BLYP gives La2Se2HF (No. 187) an elastic Debye temperature of 305.6 K.
HSE06+D3 gives C16H8Br2As2O2 (No. 14) (remark: doubtful: the cells may differ in a second way, such as a distortion that only some of them made, so their differences needn't come from the stated change) a calculated band gap of 1.23 eV.
vdW-DF-cx gives ScTa2Ga4 (No. 139) a density of states within about 0.2 eV of the Fermi level of 0.390 states/eV per atom.
DFT (r2SCAN) predicts that Mg8SeTe7 (No. 25) has a hole mass (harmonic mean over directions) of 0.483 m_e.
hybrid DFT (HSE06) gives Ga4Al3As7 (No. 146) (P = 4 GPa) a calculated band gap of 2.02 eV.
HSE06+D3 predicts that AuS2Cl (No. 20) (-0.5% axial strain in the [100] direction) has an onset of strong absorption (10 per μm) of 1.992 eV, a reflectance at 589 nm of 36.86 %, a refractive index at 589 nm of 3.895, an extinction coefficient at 589 nm of 0.845, a refractive index at 193 nm of 2.091 and an extinction coefficient at 193 nm of 0.853.
hybrid DFT (HSE06) gives scheelite-type scandium orthovanadate (No. 88) a calculated band gap of 4.08 eV. Experiment gives ScVO4 (I41/amd) an optical gap of 3.49 eV (77 K, lowest band of the luminescence excitation spectrum).
hybrid DFT (HSE06) predicts that BeTl2SiTe4 (No. 42) has a calculated band gap of 0.56 eV.
PET-MAD-S 1.6 (machine-learned potential) predicts that Sc2Pd6B (Fm-3m) has a longitudinal speed of sound in a polycrystal of 4.561 km/s, a transverse speed of sound in a polycrystal of 2.150 km/s and an elastic Debye temperature of 291.7 K.
hybrid DFT (HSE06) predicts that Ga3Te4 (No. 12) (remark: doubtful: it includes the strain energy of another functional's geometry) has a formation energy of -0.25 eV per atom.
hybrid DFT (HSE06) predicts that FeNi7 (No. 187) has a net magnetic moment of 1.06 μB per atom.
hybrid DFT (HSE06) gives Hg3Be2S5 (R3m) a calculated smallest direct gap of 1.032 eV.
r²SCAN+SOC gives A15 triniobium aluminide (-1% axial strain in the [001] direction) a volume of 17.4 Å³ per atom.
hybrid DFT (HSE06) gives alpha-trisilicon tetranitride (No. 159) (applied [0001]–[11-20] shear of +3.6%) a calculated smallest direct gap of 6.145 eV, an energy relative to the unstrained cell of 5.787 meV/atom and a shear stress of 4.956 GPa. In the lab, unstrained Si3N4 (P31c) shows an optical gap of 5.6 eV (powder, diffuse reflectance edge).
DFT-PBEsol gives Mn2NiIn3 (No. 123) a density of states within about 0.2 eV of the Fermi level of 0.652 states/eV per atom, a spin polarisation near the Fermi level of -15.13 %, a largest spin moment on one atom of 3.037 μB, a magnetocrystalline anisotropy (positive for an easy axis) of 0.130 meV/atom, a magnetocrystalline anisotropy per volume (positive for an easy axis) of 1.296 MJ/m³ and an orbital moment of the most magnetic element of 0.020 μB.
HSE03 gives PtNiAl2 (No. 123) a calculated band gap of 0.00 eV.
DFT-PBEsol gives Pd3Fe (No. 194) a net magnetic moment of 1.04 μB per atom. Measurements on Pd3Fe (Cu3Au type, Pm-3m) find a saturation moment per atom of 1.06 μB (300 K).
MGGAC predicts that calcite-type aluminium orthoborate (No. 167) has a median energy of the optical transitions of 15.48 eV.
optB86b-vdW gives PuIn2 (No. 65) (+2.25% isotropic strain within the (100) plane) (remark: not the ground state) a net magnetic moment of 0.00 μB per atom.
HSE06+D3 gives Te2O2SeS (Pm) a volume of 20.4 Å³ per atom.
hybrid DFT (HSE06) gives BaCaTi2O6 (No. 25) a volume of 12.2 Å³ per atom.
DD-r²SCANH gives Ba4AsCl5 (No. 71) a calculated band gap of 3.12 eV.
HSE06+D3(BJ) predicts that Y2OS2 (No. 129) has a calculated smallest direct gap of 0.526 eV, an elastic constant C11 of 180.0 GPa, an elastic constant C12 of 53.52 GPa, an elastic constant C13 of 47.54 GPa, an elastic constant C33 of 137.4 GPa and an elastic constant C44 of -18.65 GPa.
PET-OMat-S (machine-learned potential) predicts that ScRhH6 (R-3m) has an elastic constant C44 of 15.73 GPa, a Poisson's ratio (Hill average) of 0.280, a longitudinal speed of sound in a polycrystal of 5.593 km/s, a transverse speed of sound in a polycrystal of 3.093 km/s and an elastic Debye temperature of 527.2 K.